{"compound": "Ba3SrCu2Si4O14", "space_group": "Cm", "method": "HSE06", "average distance between Ba and its 8 nearest neighbours [Å]": 2.811, "average distance between Sr and its 8 nearest neighbours [Å]": 2.700}
{"compound": "IrCoCuAl", "system": "thin film exposing the (110) face, with a thickness of about 8 Å", "method": "r2SCAN", "remark": "doubtful", "workfunction [eV]": 4.85}
{"compound": "LiCuRuBr6", "space_group": "R3", "method": "rev-vdW-DF2", "magnetization M [μB/atom]": 0.22}
{"compound": "Ga4TeSeS2", "system": "point defect Sb_Se in a sheet, 1 in every 4 substituted", "method": "r2SCAN", "remark": "doubtful", "conduction band minimum below the vacuum level [eV]": 5.21}
{"compound": "orthorhombic copper germanate", "system": "point defect C_Ge, 1 in every 6 substituted", "method": "HSE06+D3(BJ)", "remark": "not the ground state", "calculated maximum gap around the Fermi energy [eV]": 3.376, "calculated E_LUMO − E_HOMO [eV]": 3.376, "M_tot per cell [μ_B]": 6, "largest on-site spin moment [μ_B]": 0.750, "observed": "undoped CuGeO3 (Pmma): optical gap = 3.5 eV (roughly, at an unstated temperature, from the absorption edge)"}
{"compound": "monoclinic Cu6Zn6In", "space_group": "C2/m", "system": "neutral point defect V_Zn (site 3 of 3), 26-atom supercell", "method": "rev-vdW-DF2", "density of states within about 0.4 eV of the Fermi energy [states/eV per atom]": 0.273}
{"compound": "orthorhombic Ca3Zn (0 1 0) surface", "space_group": "Pnma", "system": "film thickness 14.9 Å", "method": "MACE-MPA-0 (machine-learned potential)", "E_surf [J/m²]": 0.47}
{"compound": "hexagonal Au7Cu2", "space_group": "P-62m", "system": "point defect Hg_Au (12-fold site), 1 in every 21 substituted", "method": "MACE-MPA-0 (machine-learned potential)", "substitution energy [eV]": 0.29}
{"compound": "rhombohedral Cd3Zn2SeTe4", "space_group": "R3m", "method": "HSEsol", "calculated maximum gap around the Fermi energy [eV]": 1.236, "calculated E_LUMO − E_HOMO [eV]": 1.236}
{"compound": "tetragonal La2Ni4AgSi3", "space_group": "P-4m2", "system": "neutral point defect Si_Ni (site 2 of 3), 30-atom supercell", "method": "r2SCAN", "mean radial displacement of the defect's first coordination shell (positive outward) [Å]": 0.102, "maximum change in position of a host atom [Å]": 0.123}
{"compound": "hexagonal Hf3C2Si", "space_group": "P63/mmc", "system": "point defect Ge_Si, Ge doping level: 25%", "method": "r2SCAN", "lattice parameter a [Å]": 3.296, "lattice parameter c [Å]": 18.58, "mean dopant-site bond length (CN = 6) [Å]": 2.851, "volume change per atom [%]": 0.397}
{"compound": "AlB4N4P", "space_group": "Cm", "method": "r2SCAN", "formation energy from the elements [eV per atom]": -0.87}
{"compound": "VW3CN3", "space_group": "P3m1", "method": "r2SCAN", "density of states within about 0.2 eV of the Fermi energy [states/eV per atom]": 0.431}
{"compound": "monoclinic CeRuSn", "space_group": "C2/m", "method": "HSE12s", "density of states within about 0.2 eV of the Fermi energy [states/eV per atom]": 0.362}
{"compound": "monoclinic CaIrB (1 1 0) surface", "space_group": "C2/m", "system": "film thickness 10.9 Å", "method": "HISS", "workfunction [eV]": 3.67}
{"compound": "orthorhombic AlVO4 (aluminum vanadate)", "space_group": "Pnc2", "system": "neutral point defect Vac_O (next to 1 Al and 1 V), 24-atom supercell", "method": "r2SCAN", "M_tot per cell [μ_B]": 2, "largest on-site spin moment [μ_B]": 0.785}
{"compound": "orthorhombic ordered Mg0.5Zn0.5O", "space_group": "Pmc21", "system": "neutral point defect Mg_i, 32-atom supercell", "method": "HSE06@PBE", "calculated maximum gap around the Fermi energy [eV]": 2.427, "calculated E_LUMO − E_HOMO [eV]": 2.427, "observed": "Mg0.5Zn0.5O (alloy): band gap = 4.5 eV (film)"}
{"compound": "MoReS4", "system": "neutral point defect Mo_Re (site 2 of 2) in a sheet, supercell size: 36 atoms, reference: pure elements", "method": "r2SCAN", "remark": "doubtful: a missing or small moment may come from starting with too little spin, or none", "formation energy [eV]": -1.27}
{"compound": "monoclinic Ir3Rh3Co10", "space_group": "C2", "method": "PET-OMat-S (machine-learned potential)", "K0 [GPa]": 105}
{"compound": "tetragonal YRh2GaSi (1 0 0) surface", "space_group": "P4/nmm", "system": "film thickness 8.1 Å", "method": "AM05", "workfunction [eV]": 3.73}
{"compound": "monoclinic Pd5Ag2", "space_group": "C2/c", "method": "HSE06", "remark": "doubtful: it includes the strain energy of another functional's geometry", "formation energy from the elements [eV per atom]": -0.04}
{"compound": "tetragonal AmOCl (americium oxychloride)", "space_group": "P4/nmm", "system": "(1 0 0) facet, film thickness 9.9 Å", "method": "PBEsol+U", "conduction band minimum below the vacuum level [eV]": 3.54}
{"compound": "monoclinic NaAuO2 (sodium aurate)", "space_group": "P21/m", "system": "point defect Li_Na, 1 in every 8 substituted", "method": "PBE0@PBE", "calculated maximum gap around the Fermi energy [eV]": 3.582, "calculated E_LUMO − E_HOMO [eV]": 3.582}
{"compound": "tetragonal PdAg2 (0 0 1) surface", "space_group": "I4/mmm", "system": "film thickness 11.8 Å", "method": "HSE06", "density of states within about 0.2 eV of the Fermi energy [states/eV per atom]": 0.280}